crystal & symmetry & method & result & lab value \\
\hline
BaLa2S4 & I-42d & r2SCAN & density 5.01 g/cm³; cohesive energy 5.58 eV/atom & BaLa2S4 (Th3P4 type, I-43d): density 5.09 g/cm³ (X-ray density) \\
PdF₄ (palladium tetrafluoride) & I4̄ & r2SCAN & volume 14 Å³ per atom & PdF4 (Fdd2): volume 12.57 Å³/atom (diffraction) \\